Within rSCAN, layered alpha-LiAlO<sub>2</sub> (-1.2% isotropic strain within the (0001) plane) is found to have a calculated band-gap energy of 7.97 eV.

Measurements on unstrained PbSe0.5Te0.5 (alloy, Fm-3m) find a band gap of 0.3 eV (300 K, optical gap). Within PBEsol0, Pb<sub>2</sub>SeTe (R-3m, no. 166) (ε<sub>biax</sub> = +1% in the (0001) plane, all other strains zero) is found to have a calculated band-gap energy of 1.58 eV.